DFT results

NbNiCu in I4mm by DFT (PBEsol) => mean atomic volume 13.1 Å³ per atom
Sc2RuCo in P4/mmm by AM05 => mean atomic volume 15.2 Å³ per atom
NOIF4 in I4cm, at 3 GPa by r2SCAN+D4 => mean atomic volume 14.3 Å³ per atom
CNH6F in R3m by PET-OMAD-S+D3(BJ) (machine-learned potential) => mean atomic volume 8.0 Å³ per atom
MgHg3ZnTe5 in R3m by HISS => mean atomic volume 33.2 Å³ per atom
TiCo2ZnGe2 in P-3m1 by vdW-DF2 => mean atomic volume 14.8 Å³ per atom
SiGeO4 in I4_1/a by rVV10 => mean atomic volume 11.4 Å³ per atom
Cu2HgBrCl2I in P1 by r2SCAN meta-GGA => mean atomic volume 27.5 Å³ per atom
HfTiMoCu in F-43m by AM05 => mean atomic volume 15.8 Å³ per atom
rock salt cadmium(II) selenide, (110) plane strained biaxially by -2.4% by HSE06 hybrid DFT => mean atomic volume 22.4 Å³ per atom [lab value: unstrained CdSe (P63mc): volume 28.05 Å³/atom (diffraction)]
Hf2GaN in R3m by r2SCAN meta-GGA => mean atomic volume 15.4 Å³ per atom
magnesium telluride in R3m, at a pressure of 1.5 GPa by r2SCAN meta-GGA => mean atomic volume 32.5 Å³ per atom [lab value: MgTe (P63mc) at ambient pressure: volume 32.42 Å³/atom (diffraction)]
TiSi2C3 in P3m1 by DFT (PBEsol) => mean atomic volume 11.2 Å³ per atom
antimony selenide iodide in P6_3mc by r2SCAN+D3(BJ) => mean atomic volume 32.9 Å³ per atom [lab value: SbSeI (Pnma): volume 31.15 Å³/atom (diffraction)]
Na2YAsO4 in P2/m by SevenNet-l3i5 (machine-learned potential) => mean atomic volume 13.4 Å³ per atom
Ba6InGaO10 in I-42m, (001) plane strained biaxially by -1.5% by CHGNet 0.3.0 (machine-learned potential) => mean atomic volume 18.4 Å³ per atom